With r2SCAN+rVV10, we obtain for NbS3-HP [P2_1/m] a G of 31 GPa and a Young's modulus (Y) of 75 GPa.
Calculations on Ba3CaSi2O8 [P-3m1] with r²SCAN yield a G of 52 GPa and a Young's modulus (Y) of 132 GPa.
With r²SCAN, we obtain for ZnAl2Se4 [C2/m] a G of 24 GPa and a Young's modulus (Y) of 65 GPa.
Calculations on Co2B6O9ClF2(NO3) [R3] with r2SCAN+U+rVV10 yield a G of 33 GPa and a Young's modulus (Y) of 85 GPa.
Calculations on Mn3FeAl11 [P1] with r²SCAN yield a G of 88 GPa and a Young's modulus (Y) of 207 GPa.
With r²SCAN, we obtain for MgTi3O4N2 [P1] a G of 96 GPa and a Young's modulus (Y) of 248 GPa.
With r2SCAN+rVV10, we obtain for LiInTe2 [R-3m] a G of 24 GPa and a Young's modulus (Y) of 59 GPa.
Calculations on YFeAl [Imma] with r²SCAN yield a G of 54 GPa and a Young's modulus (Y) of 134 GPa.
With r²SCAN, we obtain for ThFe2GeC [Cmcm] a G of 82 GPa and a Young's modulus (Y) of 207 GPa.
With r2SCAN+rVV10, we obtain for Bi2Sb2TeSe5 [P-1] a G of 16 GPa and a Young's modulus (Y) of 39 GPa.
Calculations on Nb12WMn3 [Fm-3] with r²SCAN yield a G of 76 GPa and a Young's modulus (Y) of 197 GPa.
Calculations on NaBaP [P6_3/mmc] with r²SCAN yield a G of 25 GPa and a Young's modulus (Y) of 60 GPa.
Calculations on Co2ZnAl [Fm-3m] with r²SCAN yield a G of 108 GPa and a Young's modulus (Y) of 264 GPa.
Calculations on Sc3S4 [C2/m] with r²SCAN yield a G of 50 GPa and a Young's modulus (Y) of 122 GPa.
With r²SCAN, we obtain for AlO(OH) [Pca2_1] a G of 148 GPa and a Young's modulus (Y) of 351 GPa. Experimentally, AlO(OH) (Pmn21) has a shear modulus of 145.2 GPa (single crystal, Brillouin scattering).
With r2SCAN+U, we obtain for NiCr2GeO6 [R3] a G of 121 GPa and a Young's modulus (Y) of 308 GPa.
With r²SCAN, we obtain for TiVN2 [R-3m] a G of 193.3 GPa and a Young's modulus (Y) of 468 GPa.
With r²SCAN, we obtain for AgInS2 [R-3m] a G of 20 GPa and a Young's modulus (Y) of 55 GPa.
With r2SCAN+rVV10, we obtain for Bi7CoO6(BO3)4 [P1] a G of 16 GPa and a Young's modulus (Y) of 43 GPa.
Calculations on CuB2O4 [P-1] with r2SCAN+U yield a G of 79 GPa and a Young's modulus (Y) of 204 GPa.
Calculations on MgCu23Al8 [Fm-3m] with r²SCAN yield a G of 36.2 GPa and a Young's modulus (Y) of 100 GPa.
With r²SCAN, we obtain for Sr2Ge [Fm-3m] a G of 19 GPa and a Young's modulus (Y) of 48 GPa.
Calculations on spinel GeSi2N4 with r²SCAN yield a G of 236 GPa and a Young's modulus (Y) of 558 GPa.
Calculations on Mn5FeAl3B6 [Amm2] with r²SCAN yield a G of 144 GPa and a Young's modulus (Y) of 329 GPa.